Simulation summary

Measurements on NaBr (Fm-3m) at ambient pressure find a band gap of 7.1 eV. Calculations on rock-salt NaBr in Fm-3m, cubic (1.5 GPa) with HSE06 yield a calculated energy gap of 5.50 eV. Measurements on YPtSb (F-43m) find a band gap of 0.16 eV (high-temperature resistivity). Calculations on YPtSb in F-43m with HSE06 yield a calculated energy gap of 0.96 eV. Calculations on TiAl3-type NbGa3 with PBE+rVV10L yield a calculated energy gap of 0.00 eV. In experiments on GaP (F-43m), the band gap is 2.26 eV (300 K). Calculations on zinc-blende GaP with HSE06 yield a calculated energy gap of 2.28 eV. Experiment gives CdS (hexagonal, P63mc) a band gap of 2.42 eV. Calculations on CdS in P63/mmc with r2SCANh yield a calculated energy gap of 1.96 eV. Experimentally, CaF2 (Fm-3m) has a band gap of 11.6 eV. With HSE06@PBE, we obtain for CaF2 in Fm-3m, cubic a calculated energy gap of 9.48 eV. Experiment gives CdSe (P63mc) at ambient pressure a band gap of 1.7 eV (300 K). Calculations on cadmoselite (CdSe) (2 GPa) with LDA yield a calculated energy gap of 0.50 eV. Experimentally, CdF2 (Fm-3m) has a band gap of 8.0 eV (approximate). With r2SCAN+rVV10, we obtain for fluorite CdF2 in Fm-3m a calculated energy gap of 3.69 eV. Calculations on half-Heusler MgNiBi in F-43m with r²SCAN yield a calculated energy gap of 0.00 eV. Experiment gives Ti (P63/mmc) a band gap of 0 eV (a metal, no gap). Calculations on hcp Ti with RPBE yield a calculated energy gap of 0.00 eV. When Zn0.75Cd0.25Se (alloy, F-43m) is measured, the band gap is 2.46 eV (film, 15 K, photoluminescence). Calculations on ordered Zn0.75Cd0.25Se in Cm, monoclinic with PBE0@PBE yield a calculated energy gap of 2.75 eV. As measured, CsCdBr3 (P63/mmc) has an optical gap of 4.1 eV (experimental value quoted from earlier work). Calculations on cubic perovskite CsCdBr3 with PBE+D3 yield a calculated energy gap of 0.70 eV. Experimentally, BeO (wurtzite, P63mc) has a band gap of 10.59 eV. Calculations on BeO in P4_2/mnm, tetragonal with HSEsol yield a calculated energy gap of 8.97 eV. With PBEsol, we obtain for MoCo2Al in P4/mmm, tetragonal a calculated energy gap of 0.00 eV. Experiment gives LaRu2Si2 (I4/mmm) a band gap of 0 eV (ThCr2Si2 type, a metal, no gap). Calculations on LaRu2Si2 in I4/mmm, tetragonal with PW91 yield a calculated energy gap of 0.00 eV. In the lab, Ga2AlN3 (alloy, P63mc) shows a band gap of 4.09 eV (film, photoluminescence peak). With PBEsol, we obtain for Ga2AlN3 in I-4m2, tetragonal ((001) biaxial strain, ε = +1%) a calculated energy gap of 2.36 eV.